Calculations on tetragonal Ag₂LaO₄ (I4₁/a) with r2SCAN yield an a-axis length of 6.084 Å, a unit-cell parameter c of 10.41 Å, a ρ of 7.216 g/cm^3, an average nearest-neighbor distance ⟨d_NN⟩ of 2.127 Å, a minimum first-shell distance around Ag of 2.060 Å and a first-shell Ag bond distance (max.) of 2.079 Å.

Calculations on rhombohedral BeHgSe₄Zn₂ (R3m) (+3% uniaxial deformation along [0001]) with r2SCAN yield an a-axis length of 3.955 Å, a unit-cell parameter c of 41.06 Å, a ρ of 5.878 g/cm^3, an average nearest-neighbor distance ⟨d_NN⟩ of 2.420 Å, a minimum first-shell distance around Be of 2.247 Å and a first-shell Be bond distance (max.) of 2.383 Å.

Calculations on Mn8Co10NiPd (I4/mmm) (-2.4% biaxial strain in the (001) plane) with PBEsol yield an a-axis length of 3.857 Å, a unit-cell parameter c of 29.46 Å, a ρ of 9.046 g/cm^3, an average nearest-neighbor distance ⟨d_NN⟩ of 2.402 Å, a minimum first-shell distance around Ni of 2.549 Å and a first-shell Ni bond distance (max.) of 3.014 Å.

With HSE06, we obtain for rhombohedral O₈Sr₃V₂ (R3̄m) ((0001) plane strained biaxially by +3%) an a-axis length of 5.812 Å, a unit-cell parameter c of 19.69 Å, a ρ of 4.260 g/cm^3, an average nearest-neighbor distance ⟨d_NN⟩ of 1.878 Å, a minimum first-shell distance around Sr of 2.397 Å and a first-shell Sr bond distance (max.) of 2.981 Å. As measured, unstrained O8Sr3V2 (trigonal R-3m) has a = 5.622, c = 20.115 Å (300 K, powder XRD).

With r2SCAN, we obtain for PbBeS2 (R-3m) (at 1.5 GPa) an a-axis length of 3.620 Å, a unit-cell parameter c of 19.44 Å, a ρ of 6.328 g/cm^3 and an average nearest-neighbor distance ⟨d_NN⟩ of 2.537 Å.

Calculations on triclinic C₂₄H₁₈NPS (P1̄) with rVV10 yield an a-axis length of 9.597 Å, a length of lattice vector b of 9.625 Å, a unit-cell parameter c of 10.94 Å, a ρ of 1.393 g/cm^3, an average nearest-neighbor distance ⟨d_NN⟩ of 1.172 Å and a minimum first-shell distance around N of 1.422 Å. Experiment gives it a = 9.731, b = 9.785, c = 11.128 Å (single crystal, 293 K, single-crystal X-ray diffraction, on the paper's own axes).

Calculations on CoNiAgSb4 (C2/m) (+0.5% biaxial strain in the (010) plane) with r2SCAN yield an a-axis length of 18.80 Å, a length of lattice vector b of 4.201 Å, a unit-cell parameter c of 7.383 Å, a ρ of 8.183 g/cm^3, an average nearest-neighbor distance ⟨d_NN⟩ of 2.641 Å and a minimum first-shell distance around Co of 2.571 Å.

Calculations on D03 Fe₃Si with r2SCAN yield an a-axis length of 5.619 Å, a ρ of 7.322 g/cm^3 and an average nearest-neighbor distance ⟨d_NN⟩ of 2.433 Å. As measured, it has a = 5.65 Å (cubic AlFe3-type, powder, 300 K, X-ray diffraction) and a density of 7.25 g/cm³ (D0_3, from lattice parameters).

Calculations on monoclinic Cs₃F₆Rh (C2/m) (+2% uniaxial deformation along [010]) with r2SCAN yield an a-axis length of 11.41 Å, a length of lattice vector b of 6.655 Å, a unit-cell parameter c of 6.810 Å, a ρ of 4.773 g/cm^3, an average nearest-neighbor distance ⟨d_NN⟩ of 2.292 Å and a minimum first-shell distance around Rh of 1.994 Å.

Calculations on Ruddlesden-Popper Ba₄S₁₀Zr₃ (I4/mmm) (-1.5% uniaxial deformation along [110]) with HSE06 yield an a-axis length of 4.989 Å, a unit-cell parameter c of 35.69 Å, a ρ of 4.277 g/cm^3, an average nearest-neighbor distance ⟨d_NN⟩ of 2.683 Å, a minimum first-shell distance around S of 2.489 Å and a first-shell S bond distance (max.) of 2.596 Å.

Calculations on tetragonal BiIn₄Te₃ (I4/mmm) with r2SCAN yield an a-axis length of 6.232 Å, a unit-cell parameter c of 12.47 Å, a ρ of 7.209 g/cm^3 and an average nearest-neighbor distance ⟨d_NN⟩ of 3.116 Å.

With r2SCAN, we obtain for rhombohedral N₂NbRuZr (R3m) an a-axis length of 3.134 Å, a unit-cell parameter c of 21.98 Å, a ρ of 8.345 g/cm^3, an average nearest-neighbor distance ⟨d_NN⟩ of 2.142 Å, a minimum first-shell distance around Ru of 2.020 Å and a first-shell Ru bond distance (max.) of 2.020 Å.